Computed values

We ran PBE+D3(BJ) on Li₅Cl₄Br [I4/mmm, #139] (remark: without LO-TO splitting) and found that its top zone-centre optical mode is 393 cm^-1. Experimentally, LiBr0.2Cl0.8 (alloy, Fm-3m) has a highest zone-centre phonon of 189 cm⁻¹ (film, 295 K, far-infrared transmission minimum).
When NbTa₂N₃ [P6̄m2, #187] is calculated with PBE, the near-Fermi-level density of states (DOS, window half-width ≈ 0.2 eV) is 0.052 states/eV per atom.
When W4SeTe7 [P3m1] (-2% uniaxial strain along [1-100]) is calculated with revTPSS (remark: doubtful), the reciprocal of the direction-averaged inverse hole effective mass is 0.627 m_0.
When WS₂ [P6₃/mmc, #194] (under uniaxial strain of +3% in the [11̄00] direction) is calculated with GW (G0W0@PBE), the computed band gap E_g is 1.24 eV. In experiments on WS2 (P63/mmc), the band gap is 1.3 eV (single crystal, p-type).
When InAu2Sn [F-43m] is calculated with MACE-MPA-0 (machine-learned potential), the E_f is 0.02 eV/atom.
When Sn₂S₃Se [Ima2, #46] (-1% isotropic strain within the (001) plane) is calculated with optB86b-vdW, the computed band gap E_g is 0.70 eV.
We ran PBEsol on zinc-blende BeTe and found that its mean atomic volume is 22.0 Å³/atom.
We ran r2SCAN on a sheet of ZrPI (+1% biaxial strain in its plane) (remark: without LO-TO splitting) and found that its top zone-centre optical mode is 305 cm^-1.
We ran PBE on Ni2SiO4 [Fd-3m] (spins alternating (001) planes) and found that its D_calc is 5.188 g cm⁻³ and its mean distance to the closest neighbouring atom is 1.790 angstrom. As measured, Ni2SiO4 (spinel, Fd-3m) has a density of 5.35 g/cm³ (298 K, X-ray).
When V₃MoO₈ [Cm, #8] (pressurized to 6 GPa) is calculated with PBE+U, the near-Fermi-level density of states (DOS, window half-width ≈ 0.4 eV) is 0.309 states/eV per atom.
We ran PBE on B20 CoGe [P2₁3, #198] and found that its frequency of the lowest Γ-point optical mode (negative values denote imaginary frequencies) is 134.8 cm^-1.
When SnGe₃Si₂N₈ [Pm, #6] is calculated with r2SCAN (remark: doubtful), the reciprocal of the direction-averaged inverse hole effective mass is 4.591 m_0.